SiGe in No. 8
functional: PBE0@PBE
theoretical smallest direct gap: 2.224 eV

Cs2SnBr2I4 in No. 44, (110) surface plane, film thickness 13.7 Å
functional: HSE06@PBE
theoretical smallest direct gap: 1.488 eV
expt.: Cs2SnBr2I4 (alloy, Fm-3m): band gap 1.4 eV (film, from diffuse reflectance spectra)

CdZnF4 in Cmmm
functional: RPBE
theoretical smallest direct gap: 3.194 eV

CdSn2Te3 in No. 164, (10-10) surface plane, film thickness 7.8 Å
functional: GGA-PBE
theoretical smallest direct gap: 0.685 eV